[r2SCAN] YCu4In (space group F-43m): Voigt–Reuss–Hill shear modulus = 56.24 GPa, aggregate Young's modulus Y (VRH) = 144.9 GPa, elastic stiffness coefficient c11 = 175.0 GPa, elastic stiffness coefficient c12 = 83.81 GPa, elastic stiffness coefficient c44 = 64.72 GPa, Poisson's ratio (Hill) = 0.288
[MACE-MPA-0 (machine-learned potential)] rhombohedral Zr2CSn (space group R-3m, rhombohedral): Voigt–Reuss–Hill shear modulus = 69.01 GPa, aggregate Young's modulus Y (VRH) = 174.5 GPa, elastic stiffness coefficient c11 = 261.0 GPa, elastic stiffness coefficient c12 = 95.71 GPa, elastic stiffness coefficient c13 = 55.47 GPa, elastic stiffness coefficient c33 = 195.6 GPa; vs observed: Zr2CSn (P63/mmc): Young's modulus 178 GPa
[SevenNet-l3i5 (machine-learned potential)] ScAuCo4 (space group F-43m): Voigt–Reuss–Hill shear modulus = 46.46 GPa, aggregate Young's modulus Y (VRH) = 125.3 GPa, elastic stiffness coefficient c11 = 195.1 GPa, elastic stiffness coefficient c12 = 109.8 GPa, elastic stiffness coefficient c44 = 49.17 GPa, Poisson's ratio (Hill) = 0.349
[PBEsol] monoclinic ordered Zn0.5Hg0.5Se (space group Cm, monoclinic): Voigt–Reuss–Hill shear modulus = 20.03 GPa, aggregate Young's modulus Y (VRH) = 53.81 GPa, maximum zone-centre phonon frequency ω_max of the modelled cell = 214.6 cm⁻¹, Poisson's ratio (Hill) = 0.343, v_L (polycrystal) = 3.479 km s⁻¹, polycrystalline transverse sound velocity = 1.699 km s⁻¹
[r2SCAN] tetragonal ordered Cd0.5Zn0.5CuO2 (space group P-42m, tetragonal): Voigt–Reuss–Hill shear modulus = 41.13 GPa, aggregate Young's modulus Y (VRH) = 111.3 GPa, maximum zone-centre phonon frequency ω_max of the modelled cell = 569.4 cm⁻¹, largest atomic spin magnetic moment = 0.653 Bohr magnetons, Poisson's ratio (Hill) = 0.353, v_L (polycrystal) = 5.224 km s⁻¹
[PET-OMat-S (machine-learned potential)] orthorhombic Fe2LaSbAs (space group Cmcm, orthorhombic): Voigt–Reuss–Hill shear modulus = 48.72 GPa, aggregate Young's modulus Y (VRH) = 124.9 GPa, Poisson's ratio (Hill) = 0.282, v_L (polycrystal) = 4.522 km s⁻¹, polycrystalline transverse sound velocity = 2.493 km s⁻¹, Debye temperature (elastic) = 310.2 K
[PBEsol] trigonal ordered Hg0.25Zn0.75S0.25Te0.75 (space group P3m1, trigonal): Voigt–Reuss–Hill shear modulus = 19.47 GPa, aggregate Young's modulus Y (VRH) = 51.75 GPa, elastic stiffness coefficient c11 = 73.41 GPa, elastic stiffness coefficient c12 = 38.31 GPa, elastic stiffness coefficient c13 = 32.94 GPa, elastic stiffness coefficient c33 = 101.0 GPa
[PET-OMat-S (machine-learned potential)] Zr2NiIn (space group P4/mmm): Voigt–Reuss–Hill shear modulus = 25.77 GPa, aggregate Young's modulus Y (VRH) = 71.41 GPa, elastic stiffness coefficient c11 = 127.2 GPa, elastic stiffness coefficient c12 = 89.31 GPa, elastic stiffness coefficient c13 = 94.14 GPa, elastic stiffness coefficient c33 = 127.3 GPa
[PET-OMat-S (machine-learned potential)] orthorhombic W-Ir-Pt compound W2IrPt (space group Pmmm, orthorhombic): Voigt–Reuss–Hill shear modulus = 162.3 GPa, aggregate Young's modulus Y (VRH) = 412.3 GPa, energy per atom referenced to the Pmm2 structure = 33.88 meV per atom, Poisson's ratio (Hill) = 0.270, v_L (polycrystal) = 5.029 km s⁻¹, polycrystalline transverse sound velocity = 2.822 km s⁻¹
[PET-OMat-S (machine-learned potential)] rhombohedral Ca-Cu compound CaCu3 (space group R-3m, rhombohedral): Voigt–Reuss–Hill shear modulus = 25.39 GPa, aggregate Young's modulus Y (VRH) = 66.50 GPa, elastic stiffness coefficient c11 = 134.1 GPa, elastic stiffness coefficient c12 = 59.85 GPa, elastic stiffness coefficient c13 = 23.82 GPa, elastic stiffness coefficient c33 = 76.36 GPa
[SevenNet-l3i5 (machine-learned potential)] orthorhombic Lu-Co-Al compound Lu2Co2Al (space group Immm, orthorhombic): Voigt–Reuss–Hill shear modulus = 25.76 GPa, aggregate Young's modulus Y (VRH) = 71.02 GPa, Poisson's ratio (Hill) = 0.379, v_L (polycrystal) = 3.747 km s⁻¹, polycrystalline transverse sound velocity = 1.656 km s⁻¹, Debye temperature (elastic) = 214.3 K
[PET-MAD-S 1.6 (machine-learned potential)] tetragonal Ti-Ru-Rh-Al compound Ti2Ru3RhAl2 (space group I-4m2, tetragonal): Voigt–Reuss–Hill shear modulus = 107.4 GPa, aggregate Young's modulus Y (VRH) = 270.6 GPa, elastic stiffness coefficient c11 = 328.5 GPa, elastic stiffness coefficient c12 = 143.5 GPa, elastic stiffness coefficient c13 = 93.68 GPa, elastic stiffness coefficient c33 = 373.2 GPa
[BEEF-vdW] AuIn2AsTe2 (space group I-4m2): Voigt–Reuss–Hill shear modulus = 14.47 GPa, aggregate Young's modulus Y (VRH) = 38.70 GPa, elastic stiffness coefficient c11 = 60.92 GPa, elastic stiffness coefficient c12 = 24.48 GPa, elastic stiffness coefficient c13 = 33.39 GPa, elastic stiffness coefficient c33 = 52.55 GPa
[PET-OMat-S+D3(BJ) (machine-learned potential)] trigonal strontium gallium arsenide (SrGaAs) (space group P3m1, trigonal): Voigt–Reuss–Hill shear modulus = 25.74 GPa, aggregate Young's modulus Y (VRH) = 64.35 GPa, elastic stiffness coefficient c11 = 85.60 GPa, elastic stiffness coefficient c12 = 25.03 GPa, elastic stiffness coefficient c13 = 30.46 GPa, elastic stiffness coefficient c33 = 51.77 GPa
[MACE-MPA-0 (machine-learned potential)] La4Zn2O (space group I4/mmm): Voigt–Reuss–Hill shear modulus = 23.48 GPa, aggregate Young's modulus Y (VRH) = 61.97 GPa, elastic stiffness coefficient c11 = 98.00 GPa, elastic stiffness coefficient c12 = 33.73 GPa, elastic stiffness coefficient c13 = 43.03 GPa, elastic stiffness coefficient c33 = 80.61 GPa
[PBEsol] Hg2Zn3CdSe6 (space group P1): Voigt–Reuss–Hill shear modulus = 20.50 GPa, aggregate Young's modulus Y (VRH) = 54.96 GPa, maximum zone-centre phonon frequency ω_max of the modelled cell = 217.6 cm⁻¹, HgZn2Se3–HgCd2Se3 mixing energy (Cc endmembers as reference) = 4.765 meV per atom, Poisson's ratio (Hill) = 0.341, v_L (polycrystal) = 3.617 km s⁻¹
[PET-MAD-S 1.6 (machine-learned potential)] rhombohedral rubidium tin phosphide (RbSnP) (space group R3m, rhombohedral): Voigt–Reuss–Hill shear modulus = 25.31 GPa, aggregate Young's modulus Y (VRH) = 60.55 GPa, elastic stiffness coefficient c11 = 67.72 GPa, elastic stiffness coefficient c12 = 15.65 GPa, elastic stiffness coefficient c13 = 17.00 GPa, elastic stiffness coefficient c33 = 64.48 GPa
[PET-OMat-S (machine-learned potential)] tetragonal CuAu2SiTe4 (space group I-4, tetragonal): Voigt–Reuss–Hill shear modulus = 16.40 GPa, aggregate Young's modulus Y (VRH) = 44.67 GPa, elastic stiffness coefficient c11 = 67.82 GPa, elastic stiffness coefficient c12 = 48.48 GPa, elastic stiffness coefficient c13 = 46.43 GPa, elastic stiffness coefficient c33 = 65.62 GPa
[SevenNet-0 (machine-learned potential)] orthorhombic Nb-Mo compound NbMo (space group Amm2, orthorhombic): Voigt–Reuss–Hill shear modulus = 33.64 GPa, aggregate Young's modulus Y (VRH) = 95.99 GPa, Poisson's ratio (Hill) = 0.427, v_L (polycrystal) = 5.348 km s⁻¹, polycrystalline transverse sound velocity = 1.911 km s⁻¹, Debye temperature (elastic) = 251.3 K; vs observed: Nb0.5Mo0.5 (alloy, bcc, Im-3m): Debye temperature 380 K (calorimetric)
[PBEsol] K2SnTeO6 (space group R3): Voigt–Reuss–Hill shear modulus = 31.99 GPa, aggregate Young's modulus Y (VRH) = 82.93 GPa, elastic stiffness coefficient c11 = 160.3 GPa, elastic stiffness coefficient c12 = 78.02 GPa, elastic stiffness coefficient c13 = 26.15 GPa
[MACE-MPA-0+D3(BJ) (machine-learned potential)] trigonal yttrium indium selenide (YInSe3) (space group P3m1, trigonal): Voigt–Reuss–Hill shear modulus = 11.71 GPa, aggregate Young's modulus Y (VRH) = 31.28 GPa, elastic stiffness coefficient c11 = 62.32 GPa, elastic stiffness coefficient c12 = 26.31 GPa, elastic stiffness coefficient c13 = 19.11 GPa, elastic stiffness coefficient c33 = 40.32 GPa
[PET-OMat-S (machine-learned potential)] Hf2RhNiCu2Al2 (space group P-4m2): Voigt–Reuss–Hill shear modulus = 33.79 GPa, aggregate Young's modulus Y (VRH) = 94.30 GPa, elastic stiffness coefficient c11 = 201.4 GPa, elastic stiffness coefficient c12 = 110.2 GPa, elastic stiffness coefficient c13 = 138.3 GPa, elastic stiffness coefficient c33 = 177.4 GPa
[SevenNet-0 (machine-learned potential)] monoclinic La6N2O2SeS3 (space group Cm, monoclinic): Voigt–Reuss–Hill shear modulus = 30.54 GPa, aggregate Young's modulus Y (VRH) = 78.58 GPa, maximum zone-centre phonon frequency ω_max of the modelled cell = 471.5 cm⁻¹, La3NOS2–La3NOSe2 mixing energy (C2/m endmembers as reference) = 8.856 meV per atom, Poisson's ratio (Hill) = 0.286, v_L (polycrystal) = 4.341 km s⁻¹
[PET-OMat-S (machine-learned potential)] tetragonal Ti-Co-Ag compound TiCoAg (space group I4mm, tetragonal): Voigt–Reuss–Hill shear modulus = 41.03 GPa, aggregate Young's modulus Y (VRH) = 111.1 GPa, elastic stiffness coefficient c11 = 163.6 GPa, elastic stiffness coefficient c12 = 139.1 GPa, elastic stiffness coefficient c13 = 98.59 GPa, elastic stiffness coefficient c33 = 154.6 GPa